DFT results

Measurements on unstrained Mg (P63/mmc) find a volume of 23.24 Å³/atom (diffraction). According to EAM (force field), hcp Mg (space group P63/mmc) (-1.6% biaxial strain in the (11-20) plane) has an average volume per atom of 22 Å³ per atom.
Experimentally, unstrained MgSiO3 (Pbca) has a volume of 10.41 Å³/atom (diffraction). According to DFT (PBE), high-temperature clinoenstatite (MgSiO3) (-0.5% isotropic strain within the (010) plane) has an average volume per atom of 10 Å³ per atom.
According to CHGNet 0.3.0 (machine-learned potential), YSc2N3 (space group I4/mmm, #139) has an average volume per atom of 13 Å³ per atom.
According to MACE-MPA-0 (machine-learned potential), HfNbTi2O8 (space group Pmmm, #47) has an average volume per atom of 12 Å³ per atom.
Experiment gives unstrained PdSe2O5 (C2/c) a volume of 14.49 Å³/atom (193 K, diffraction). At the rev-vdW-DF2 level, PdSe2O5 (space group C2/c, #15) (-1% isotropic strain within the (010) plane) shows an average volume per atom of 14 Å³ per atom.
According to r2SCAN+rVV10, CsCl-type TiCo has an average volume per atom of 13 Å³ per atom.
At the DFT (PBE) level, WCoSi (space group Amm2) (+0.8% uniaxial strain along [010]) shows an average volume per atom of 12 Å³ per atom.
According to DFT (PBEsol), InGa4Sb3As2 (space group R3m, #160) has an average volume per atom of 27 Å³ per atom.